Simulation summary

formula; symmetry; functional; bulk modulus [GPa]; experiment
defect chalcopyrite ZnGa2Te4; I-4; r2SCAN+rVV10; 37; ZnGa2Te4 (alloy, I-42m): bulk modulus = 39.8 GPa (295 K, diamond-anvil X-ray diffraction to 12.1 GPa)
MgRh6SiAs3; P-6m2; r2SCAN; 199; -
Ba₂Ag₅Zn₃; P-4m2; r2SCAN; 52; -
ScZrAl4; F-43m; r2SCAN; 109; -
Mg2Ni3IrSi4; P-4m2; r2SCAN; 151; -
MnCo; Pm-3m; r2SCAN; 205; -
CuCoGaO₄; Imma; r2SCAN+U; 191; -
C₁₂H₈AgF₆N₆P; P-1; r2SCAN+rVV10; 17; -
Rb₂NaVF₆; R-3m; r2SCAN+U; 48; -
ZnBeSe₂; Cm; r2SCAN; 71; -
C₂H₉BKN; P2₁/c; r2SCAN+rVV10; 12; -
Ba₂Pd₂Sn; Fdd2; r2SCAN; 43; -
ordered Mg₀.₅Zn₀.₅Rh₂Al; P4/mmm; r2SCAN; 189; -
ZnSc2F8; C2/m; r2SCAN; 88; -
Tb₂Co(SO₄)₂(TeO₃)₂; P-1; r2SCAN+U; 50; -
Sc₄AsSeS₂; P2/m; r2SCAN; 96; -
Zr₅ZnSn₃; P6₃/mcm; r2SCAN; 115; -
WCoNi₄; C2/m; r2SCAN; 247; -
Sc₄RhIr₃; I4/mmm; r2SCAN; 173; -
ZrPt₆Zn₅; Cmmm; r2SCAN; 194; -
CaMg₉Ag₃; C2/m; r2SCAN; 48; -
Rh₃Ga₂Al; P4/mmm; r2SCAN; 214; -
Zr₅Fe₄Zn; P4/mmm; r2SCAN; 120; -
Ba₂OTe; P4/nmm; r2SCAN+rVV10; 41; -